## LiAu2H6 [P321]
PET-OMat-S (machine-learned potential) results
formation energy: 0.1 eV/atom

## MoGa4 [Immm], at 8 GPa
GGA-PBEsol results
volume: 16 Å³/atom

## iron platinum [R-3m]
EAM (force field) results
energy relative to the CsCl type structure: 50.80 meV/atom

## Fe3 S1 Se2 [P-6m2], -1.6% uniaxial strain along [1-100]
GGA-PBE results
mean transverse strain: 0.341 %

## MnNi2Sb [P42/mmc]
PBE+D2 results
remark: not the ground state; doubtful: it includes the strain energy of another functional's geometry
energy relative to the Fm-3m order: 153.6 meV/atom

## Al1 In1 N1 Sb1 [R3m]
AM05 results
remark: doubtful
mean Fermi velocity: 4.208 10⁵ m/s

## Ga1 In1 P1 Sb1 [R3m], on the lattice of InGaAsSb
GGA-PBE results
remark: without LO-TO splitting
highest zone-center phonon: 292 cm-1

## zinc germanium dinitride [R3m]
GGA-PBEsol results
remark: without LO-TO splitting
highest zone-center phonon: 767 cm-1
experiment: ZnGeN2 (Pna21): highest zone-centre phonon 785.9 cm⁻¹ (single crystal, polarized micro-Raman)

## Ag1 Br1 Cl3 Li3 [I4mm], -2% uniaxial strain along [110]
GGA-PBE results
static dielectric constant: 12

## B1 strontium sulphide, +2% uniaxial strain along [001]
GW (G₀W₀@PBEsol) results
calculated band gap: 4.0 eV
experiment: unstrained SrS (Fm-3m): band gap 4.1 eV

## marcasite-type nickel diantimonide, +1.6% biaxial strain in the (010) plane, other dimensions held
PET-MAD-S 1.6 (machine-learned potential) results
lowest optical phonon at the zone centre (negative if imaginary): 80.48 cm⁻¹

## Co6 Fe1 Mn1 [P4/mmm], -2.4% uniaxial strain along [110]
MEAM (force field) results
energy relative to the unstrained cell: 4.929 meV/atom
uniaxial stress, positive in tension: -6.038 GPa